Computed values

We ran r2SCAN on Ti₂SiO₆ (C2) (-3% uniaxial strain along [001], other dimensions held) (remark: doubtful) and found that its directionally averaged hole effective mass (harmonic mean) is 2.165 m0. We ran r2SCAN on NaLaHfSnO₆ (I4̄) (-1.6% uniaxial strain along [110]) and found that its strain averaged over the two transverse directions is 0.351 %. When TiNbCo4 (R-3m) is calculated with MACE-MPA-0 (machine-learned potential), the cell volume per atom is 13 Å3/atom. When HfTi₂O₆ (P3̄m1) is calculated with MACE-MPA-0 (machine-learned potential), the ΔH_f is -3.2 eV per atom. Experimentally, unstrained WPO5 (Pna21) has a volume of 13.67 Å³/atom (diffraction). When WPO5 (Pnma) (-0.5% biaxial strain in the (001) plane) is calculated with PET-OMAD-S (machine-learned potential), the cell volume per atom is 14 Å3/atom. We ran PBEsol on Ba₃ZrTi₂O₉ (P4mm) and found that its cell volume per atom is 13 Å3/atom. Experimentally, unstrained Sn3N4 (γ, spinel, Fd-3m) has a band gap of 1.55 eV. We ran LAK on β-Sn3N4 (P63/m) (+2% biaxial strain in the (11-20) plane) and found that its calculated E_g (direct) is 0.462 eV. When ScInN2 (P4/mmm) is calculated with r2SCAN, the ΔH_f is -1.0 eV per atom. We ran MACE-MPA-0 (machine-learned potential) on cesium germanium triiodide (CsGeI₃) (R3m) and found that its c44 is 6.42 GPa, its VRH Poisson's ratio is 0.279, its polycrystalline longitudinal sound velocity is 2.134 km s⁻¹, its speed of sound (shear waves, polycrystal) is 1.180 km s⁻¹ and its θ_D^el is 109.2 K. When a 2D sheet of In₃TeSeS is calculated with r2SCAN, the calculated energy gap is 1.9 eV. When ScInO3 (R3c) (+2.4% biaxial strain in the (0001) plane) is calculated with PBEsol0, the calculated energy gap is 4.9 eV. We ran PBE+D3(BJ) on WVS₄ (P6̄m2) (+0.5% biaxial strain in the (0001) plane) and found that its DOS within ~0.2 eV of E_F is 0.301 states/eV per atom, its DOS spin polarization near E_F is -42.06 % and its max. atomic spin moment m_s is 0.635 μB. We ran SCAN on K2ZnO2 (Immm) and found that its cell volume per atom is 17 Å3/atom. When NaLaHf₂O₆ (Fm3̄m) is calculated with r2SCAN (remark: doubtful), the lattice parameter a is 8.179 Å. When ordered Ge₀.₇₅Si₀.₂₅ (P6̄m2) is calculated with PBEsol (remark: without LO-TO splitting), the highest phonon wavenumber at q = 0 (without LO–TO splitting) is 453 cm-1. As measured, unstrained SnO (P4/nmm) has a volume of 17.48 Å³/atom (diffraction). We ran optB88-vdW on tetragonal stannous oxide (+0.5% biaxial strain in the (001) plane) and found that its cell volume per atom is 20 Å3/atom.